DFT results

- CdTe (cadmium telluride), P = 4 GPa: PBE+D3 mean electron effective mass 0.08 electron masses [experimental value: CdTe (F-43m) at ambient pressure: electron mass 0.096 m_e]
- InYN₂ (space group P4̄m2, no. 115): DFT-PBEsol mean electron effective mass 0.21 electron masses
- BN (boron nitride) (space group F4̄3m, no. 216), (110) biaxial strain, ε = -1%: GLLB-SC mean electron effective mass 0.39 electron masses
- Al₂GaBN₄ (space group I4̄2m, no. 121): DFT-PBEsol mean electron effective mass 0.38 electron masses
- cubic boron arsenide, (001) biaxial strain, ε = +2.4%: GFN1-xTB (tight binding) mean electron effective mass 0.38 electron masses
- anatase (titanium dioxide), P = 5 GPa: DFT-r2SCAN mean electron effective mass 0.59 electron masses [experimental value: TiO2 (anatase, I41/amd) at ambient pressure: electron mass 1 m_e (approximate)]
- MgTe (magnesium telluride) (space group Cmc2₁, no. 36): GLLB-SC mean electron effective mass 0.21 electron masses
- ZrSiC₂ (space group R3m, no. 160), uniaxial strain ε = +0.75% along [0001]: DFT-PBE mean electron effective mass 0.49 electron masses